Calculated properties

NdZnAsO (space group P4/nmm) was studied in HSE (remark: 4f levels left out), where its computed min. direct gap equals 1.64 eV. As measured, NdZnAsO (P4/nmm) has a band gap of 1.9 eV (optical).
Within r²SCAN+rVV10, HgZnSe2 (space group I-42d) is found to have a computed min. direct gap of 0.44 eV.
Within HSE, chalcopyrite MgSnAs2 (space group I-42d) is found to have a computed min. direct gap of 1.24 eV and a computed SOC-corrected band gap of 1.16 eV.
Li2ZnSiTe4 (space group I-42m) was studied in HSE, where its computed min. direct gap equals 1.80 eV.
PbSe3 (space group P21/m) was studied in HSE, where its computed min. direct gap equals 1.08 eV.
Within HSE, Mg2Zn3SeS4 (space group I-4m2) is found to have a computed min. direct gap of 3.47 eV, a computed SOC-corrected band gap of 3.40 eV, a calculated density of 3.46 g/cc and a formation energy ΔEcp relative to the most competing phases of 37 meV/atom.
Within HSE, Y2MnFeO6 (space group P21/c) is found to have a computed min. direct gap of 2.25 eV.
CaGa2O4 (space group P21) was studied in HSE, where its computed min. direct gap equals 4.80 eV.
BaNi2(AsO4)2 (space group R-3) was studied in r²SCAN+U, where its computed min. direct gap equals 3.78 eV and its computed SOC-corrected band gap equals 3.78 eV.
Within HSE, Cd2V2O7 (space group C2/m) is found to have a computed min. direct gap of 4.21 eV and a computed SOC-corrected band gap of 3.95 eV.
NaLaTa2O7 (space group I-4m2) was studied in HSE, where its computed min. direct gap equals 4.13 eV, its calculated density equals 6.53 g/cc and its formation energy ΔEcp relative to the most competing phases equals 46 meV/atom.
Within r²SCANh, BaYCuS3 (space group Cmcm) is found to have a computed min. direct gap of 2.27 eV, a computed SOC-corrected band gap of 2.05 eV, a calculated density of 4.62 g/cc and a formation energy ΔEcp relative to the most competing phases of -58 meV/atom.